First-principles data

According to PET-OMat-S (machine-learned potential), platinum ditelluride [Pnnm] has a volume of 26.3 Å³ per atom. In experiments on PtTe2 (P-3m1), the volume is 24.43 Å³/atom (diffraction). At the PET-OMat-S (machine-learned potential) level, CsNaSe [P42/mmc] shows a volume of 41.7 Å³ per atom. When CsNaSe (P4/nmm) is measured, the volume is 33.56 Å³/atom (diffraction). At the BEEF-vdW level, In$_2$CuAsSe$_2$ [I$\bar{4}$m2] ((001) biaxial strain, ε = -1.5%) shows a volume of 27.2 Å³ per atom. According to GGA-PBEsol, alpha-elemental bismuth has a volume of 34.4 Å³ per atom. In experiments on it, the volume is 35.39 Å³/atom (diffraction). According to r²SCAN, InCu$_2$Mg$_3$ [P4/mmm] ((001) biaxial strain, ε = -1.5%) has a volume of 17.3 Å³ per atom. According to PET-OMat-S (machine-learned potential), MnCo [R$\bar{3}$m] has a volume of 10.8 Å³ per atom. At the PET-OMat-S (machine-learned potential) level, In4Bi [P-3m1] shows a volume of 28.9 Å³ per atom. At the LDA level, SnYLaSe [R3m] shows a volume of 27.6 Å³ per atom. At the BEEF-vdW level, Al$_5$Sb$_3$As$_2$ [Cm] ((001) biaxial strain, ε = +1.5%) shows a volume of 28.2 Å³ per atom. According to LDA, W$_2$Se$_3$Te [P3m1] ((0001) biaxial strain, ε = +3%) has a volume of 21.7 Å³ per atom. At the GGA-PBEsol level, ZnPbP2 [I-42d] shows a volume of 23.5 Å³ per atom. At the N12 level, Cd$_3$MgSeTe$_3$ [R3m] shows a volume of 32.4 Å³ per atom. At the r²SCAN level, ZnMg$_3$O$_4$ [Pm$\bar{3}$m] ((001) biaxial strain, ε = -1%) shows a volume of 9.3 Å³ per atom. At the MS-B86bl level, TiInNaF$_6$ [P312] shows a volume of 18.9 Å³ per atom. According to HSE03, NiBa [P6$_3$/mmc] has a volume of 27.4 Å³ per atom. At the PBEsol+U level, Cu2ZnSiS2Se2 [C2] shows a volume of 18.9 Å³ per atom. According to LDA, beta-gallium monosulfide [P6$_3$/mmc] has a volume of 20.7 Å³ per atom. In the lab, it shows a volume of 21.57 Å³/atom (diffraction). At the LDA level, ZnCoZr [Cmcm] (uniaxial strain ε = +1.6% along [001]) shows a volume of 14.5 Å³ per atom. According to GGA-PBEsol, In$_3$Na$_3$SeS$_5$ [P31m] has a volume of 21.4 Å³ per atom. At the HSE level, Pt$_3$CoRu$_2$V$_2$ [Fmmm] shows a volume of 13.3 Å³ per atom. According to r2SCAN+SOC, GaTiSi [Cmcm] ((001) biaxial strain, ε = +1.2%) has a volume of 15.2 Å³ per atom. At the MS0 level, InAl$_2$B$_2$As$_5$ [Cm] shows a volume of 19.8 Å³ per atom. According to HSE, GaB3As4 [R3m] (at 10 GPa) has a volume of 14.6 Å³ per atom. At the r2SCAN+rVV10 level, LaCr2Si2C [P4/mmm] (-1% uniaxial strain along [001]) shows a volume of 14.3 Å³ per atom.